Calculations on HfFe5Sn2Ge2 (Cm) (+3% biaxial strain in the (100) plane) with PET-OMat-S (machine-learned potential) yield a volume per atom of 16.8 A^3/atom. With PBEsol, we obtain for GeSi2 (P-3m1) (+2.4% uniaxial strain along [1-100]) an a-axis lattice constant of 3.960 Å, a lattice constant c of 9.487 Å, a ρ of 3.371 g/cc, a mean nearest-neighbor separation of 2.366 Å, a minimum first-shell coordination distance d_min of Ge of 2.397 Å and a distance from germanium to the furthest atom in its first coordination sphere of 2.456 Å. With PBE, we obtain for ordered CoGe0.25Si0.75 (P2_1) (at 10 GPa) an a-axis lattice constant of 6.228 Å, a b-axis length of 4.417 Å, a lattice constant c of 6.264 Å, a ρ of 7.567 g/cc, a mean nearest-neighbor separation of 2.306 Å and a minimum first-shell coordination distance d_min of Co of 2.287 Å. Calculations on SnPbSi6 (R3m) (-1% biaxial strain in the (0001) plane) with GFN1-xTB (tight binding) yield a volume per atom of 24.3 A^3/atom. Calculations on HfTaSi2 (Pmmm) with LDA yield a ρ of 10.86 g/cc, a mean nearest-neighbor separation of 2.625 Å, an a-axis lattice constant of 3.654 Å, a b-axis length of 3.770 Å, a lattice constant c of 4.616 Å and an avg. NN distance at the Hf site (12 neighbors) of 2.849 Å. With WC, we obtain for ordered MgSe0.5Te0.5 (R3m) a CBM effective mass of 0.19 m_e. Calculations on PdFe (Pm-3m) (on the lattice of CoFe) with r2SCAN yield a near-Fermi-level density of states (DOS, window half-width ≈ 0.2 eV) of 0.910 states/eV per atom, a spin polarization P close to the Fermi level of -84.64 % and a max. atomic spin moment ms of 3.105 Bohr magnetons. In experiments on unstrained PdFe (CuAu (L1_0) type, ordered, P4/mmm), the ordered moment is 2.9 μB (for Fe, extrapolated to 0 K, neutron diffraction and magnetization). With PBEsol, we obtain for Sc6InN7 (R-3m) a volume per atom of 11.4 A^3/atom. With LAK, we obtain for KLaZr2O6 (I-42m) (-2.4% biaxial strain in the (001) plane) a reciprocal of the direction-averaged inverse hole effective mass of 1.371 m_e. Calculations on Co2PdPtCu4 (P4mm) (+1.5% biaxial strain in the (001) plane) with PBE yield a volume per atom of 12.8 A^3/atom. Calculations on WHfO4 (P2/c) with PBEsol (remark: doubtful: the average over energy may be far from the value at the Fermi level itself, and can even change the other way) yield a near-Fermi-level density of states (DOS, window half-width ≈ 0.4 eV) of 0.233 states/eV per atom. With PBEsol, we obtain for Ni2CuSn (F-43m) (at 6 GPa) a near-Fermi-level density of states (DOS, window half-width ≈ 0.2 eV) of 0.523 states/eV per atom and a Fermi velocity averaged over the Fermi surface of 6.459 10⁵ m/s. With PBE, we obtain for MnP-type NiSi a near-Fermi-level density of states (DOS, window half-width ≈ 0.2 eV) of 0.279 states/eV per atom. Calculations on CrMoN2 (P-3m1) (-1% biaxial strain in the (0001) plane) with MACE-MPA-0 (machine-learned potential) yield a volume per atom of 9.1 A^3/atom. Calculations on W4S3Se5 (P3m1) (P3m1 order with 15% unlike pairs) with PBE+D3(BJ) yield a computed band gap Eg of 0.42 eV. With PBE+D3(BJ), we obtain for LiOH (R3m) an incompressibility of 52 GPa. When LiOH (P4/nmm) is measured, the bulk modulus is 11.4 GPa (neutron powder diffraction). With PBE, we obtain for NiCr2Se4 (Fd-3m) (remark: doubtful) a near-Fermi-level density of states (DOS, window half-width ≈ 0.4 eV) of 0.547 states/eV per atom, a spin polarization P close to the Fermi level of 58.15 % and a max. atomic spin moment ms of 2.667 Bohr magnetons. With LAK, we obtain for BiGaO3 (P6_3/mmc) a reciprocal of the direction-averaged inverse hole effective mass of 1.262 m_e. With r²SCAN+D3(BJ), we obtain for AlB3N4 (Imm2) an a-axis lattice constant of 2.629 Å, a b-axis length of 13.44 Å, a lattice constant c of 4.685 Å, a ρ of 2.317 g/cc and a mean nearest-neighbor separation of 1.494 Å. Calculations on an ultrathin sheet of ZrSnSe4 with LDA yield a near-Fermi-level density of states (DOS, window half-width ≈ 0.2 eV) of 0.210 states/eV per atom. With optB88-vdW, we obtain for TiCl4 (P2/c) (on the lattice of ZrCl4) (remark: doubtful) a CBM effective mass of 5.00 m_e. With PBEsol, we obtain for CaCdMnO4 (I4mm) a reciprocal of the direction-averaged inverse hole effective mass of 2.244 m_e and a max. atomic spin moment ms of 2.505 Bohr magnetons. Calculations on NbSiC2 (P63mc) (at 10 GPa) with PET-OMAD-S (machine-learned potential) yield a lowest zone-center optical phonon frequency (negative if imaginary) of 76.99 1/cm. Calculations on TiNbVN3 (C2/c) with revTPSS (remark: doubtful: it includes the strain energy of another functional's geometry) yield a formation energy from the elements of -1.23 eV per atom. With PBEsol, we obtain for PbSiSb2 (R3m) a near-Fermi-level density of states (DOS, window half-width ≈ 0.2 eV) of 0.417 states/eV per atom and a Fermi velocity averaged over the Fermi surface of 6.377 10⁵ m/s. Calculations on ordered Ge0.9375Si0.0625 (Pm) (at 3 GPa) with PBE0 yield a computed band gap Eg of 1.45 eV. With r²SCAN+D3(BJ), we obtain for H12CuSnN2O6 (P-1) (-1.5% biaxial strain in the (100) plane) a distance from tin to the furthest atom in its first coordination sphere of 2.087 Å and a lattice strain perpendicular to the (100) planes of 0.795 %. Calculations on hexagonal La2O3 (-3% biaxial strain in the (0001) plane, other dimensions held) with WC yield a reciprocal of the direction-averaged inverse hole effective mass of 1.181 m_e. With r2SCAN, we obtain for SiO2 (P6_422) a volume per atom of 13.6 A^3/atom. In the lab, it shows a volume of 13.23 Å³/atom (diffraction). Calculations on Ca2CuO2Cl2 (I4/mmm) (-1.2% biaxial strain in the (001) plane) with PBEsol yield a lattice strain perpendicular to the (001) planes of 1.795 %. Calculations on η-Cu2In (P63/mmc) with PW91 yield a near-Fermi-level density of states (DOS, window half-width ≈ 0.2 eV) of 0.200 states/eV per atom. With PBEsol+D3(BJ), we obtain for LuGaO3 (P6_3/mmc) (-0.5% biaxial strain in the (0001) plane) a strain-induced change in total energy of 0.445 meV/atom and an average in-plane stress (tensile positive) of -1.230 GPa.